{"formula": "TiPtSi2", "sg": "Pmn21", "case": "+2% biaxial strain in the (001) plane", "xc": "GGA-PBE", "DOS near EF (about ±0.2 eV) [states/eV per atom]": 0.391, "elastic strain energy [meV atom⁻¹]": 9.162, "mean in-plane stress σ∥ (positive = tensile) [GPa]": 4.646}
{"formula": "Li3Cu5O4", "sg": "C2", "case": "on the lattice of In3Cu5O4", "xc": "r²SCAN", "remark": "doubtful: a control may not isolate what it is meant to, or may not be quite as described", "directionally averaged hole effective mass (harmonic mean) [m_e]": 2.581}
{"formula": "ZnMn2O4", "sg": "Imma", "case": "-1% biaxial strain in the (001) plane", "xc": "GGA-PBE", "net magnetization [Bohr magnetons per atom]": 0.29}
{"formula": "Si3GeSn2", "sg": "P3m1", "xc": "PET-MAD-S 1.6 (machine-learned potential)", "V/N [Å3/atom]": 25.3}
{"formula": "Pd4ZnPb", "sg": "P-6m2", "case": "with the lattice vectors of Ni4ZnPb", "xc": "GGA-PBE", "nearest-neighbor distance averaged over all atoms [Å]": 2.484, "mean first-shell distance at the Pd site [Å]": 2.714}
{"formula": "Pb2SnTiS6", "sg": "Pmm2", "xc": "rVV10", "DOS near EF (about ±0.2 eV) [states/eV per atom]": 0.117}
{"formula": "Al5InSb6", "sg": "P31m", "xc": "r²SCAN", "lowest optical-branch frequency at the BZ center (negative for an imaginary mode) [1/cm]": 46.68}
{"formula": "TlTaO4", "sg": "Cmc2_1", "xc": "GGA-PBE", "formation energy from the elements [eV/atom]": -1.88}
{"formula": "NbWO5", "sg": "I4mm", "case": "at a pressure of 8 GPa", "xc": "GGA-PBEsol", "V/N [Å3/atom]": 17.3}
{"formula": "NiAs-type MoN", "sg": "P6_3/mmc", "case": "biaxially strained by +0.5% in the (0001) plane", "measured": "unstrained MoN (P63mc): volume 10.01 Å³/atom (diffraction)", "xc": "GGA-PBEsol", "V/N [Å3/atom]": 9.9}
{"formula": "NbTiO4", "sg": "Pc", "xc": "MACE-MPA-0 (machine-learned potential)", "lowest optical-branch frequency at the BZ center (negative for an imaginary mode) [1/cm]": 96.89}
{"formula": "ordered GaSe0.5S0.5", "sg": "R3m", "xc": "PET-OMAD-S+D3(BJ) (machine-learned potential)", "formation energy from the elements [eV/atom]": -0.62}